formula & symmetry & system & functional & calculated smallest direct gap [eV] & lab value \\
\hline
cubic cesium lead tribromide & Pm-3m & - & GW (G0W0@LDA) & 2.482 & - \\
AlSb (aluminium antimonide) & F-43m & - & GW (G0W0@PBE) & 2.217 & smallest direct gap 2.3 eV (300 K) \\
Ta2AlLaS8 & Cm & -3% isotropic strain within the (001) plane & HSE06@PBE & 1.951 & - \\
AlGa2SbAs2 & Cm & - & DFT (r2SCAN) & 0.995 & - \\
B-Nb2O5 & C2/c & - & HSE06@PBE & 4.685 & Nb2O5 (orthorhombic, Pbam): band gap 3.5 eV \\
ordered AlP0.5As0.5 & P3m1 & +1.5% isotropic strain within the (0001) plane & GW (G0W0@PBE) & 2.842 & - \\
SnO & - & sheet, +3% uniaxial strain along a shortest lattice vector, other dimensions held & LDA (VWN) & 2.871 & - \\
MoTe2 (molybdenum(IV) telluride) & - & sheet, both in-plane lattice constants changed by +4% & WC & 0.936 & - \\
SnTi2PbO6 & P4/mmm & - & DFT-PBE & 1.046 & - \\
cubic SrZrO3 & Pm-3m & - & HSEsol & 5.208 & - \\
ordered Cs0.5K0.5F & P4/mmm & - & DFT (LDA) & 5.155 & - \\
HgAgAsS3 & Cc & biaxially strained by +1.6% in the (010) plane, cell otherwise fixed & HSE06@PBE & 2.349 & unstrained HgAgAsS3 (Cc): optical gap 1.9 eV (at an unstated temperature) \\
LiGaS2 (lithium gallium sulfide) & P-3m1 & -1.5% isotropic strain within the (0001) plane & hybrid DFT (HSE06) & 2.950 & unstrained LiGaS2 (Pna21): band gap 4.15 eV \\
ordered Sc0.75In0.25N & Cmmm & +2.4% isotropic strain within the (001) plane & GW (G0W0@PBEsol) & 1.682 & - \\
ordered PbS0.125Se0.875 & Pmmm & - & hybrid DFT (HSE06) & 0.836 & - \\
CuRbO & I4/mmm & - & hybrid DFT (HSE06) & 2.834 & - \\
Sn2O3 (ditin trioxide) & Cmcm & - & DFT (LDA) & 1.403 & - \\
KLaHf2O6 & I-42m & - & r2SCANh & 5.453 & - \\
rhombohedral YOF & R-3m & started as C2/m & GW (G0W0@PBE) & 7.112 & band gap 7.2 eV (powder) \\
Ge3Si3P4As2 & - & sheet, both in-plane lattice constants changed by +1% & r2SCAN+D3(BJ) & 2.087 & - \\
rutile stannic oxide & P42/mnm & +3.6% isotropic strain within the (001) plane & HSE06@PBE & 2.386 & unstrained SnO2 (rutile, P42/mnm): band gap 3.5 eV \\
trigonal elemental selenium & - & biaxially strained by +1% in the (0001) plane, cell otherwise fixed & r2SCAN+rVV10 & 1.252 & unstrained Se (P3221): smallest direct gap 1.95 eV (at an unstated temperature) \\
TiGeO4 & Cmmm & - & DFT (LDA) & 1.145 & - \\
In3GaSe3S & P3m1 & -4.5% biaxial strain in the (0001) plane & PBE+D3(BJ) & 1.289 & - \\
ordered Cd0.5Hg0.5S & P3m1 & +1.5% isotropic strain within the (0001) plane & PBE0@PBE & 1.840 & - \\
Zn3SnO4 & P3m1 & - & PBE0@PBE & 1.920 & - \\
ordered Mg0.75Zn0.25Se & P4/mmm & - & DFT (LDA) & 0.693 & - \\
ordered PbZr0.5Ti0.5O3 & P4mm & - & hybrid DFT (HSE06) & 3.828 & - \\
ordered SnS0.5Se0.5 & Pmn21 & - & DFT (LDA) & 0.886 & - \\
LiGaSiO4 & C2/m & - & DFT (r2SCAN) & 4.304 & - \\
InAlAsP & Pmm2 & -3% biaxial strain in the (001) plane & PBE0 & 2.572 & - \\
Cs2InBiF6 & Fm-3m & - & hybrid DFT (HSE06) & 2.703 & - \\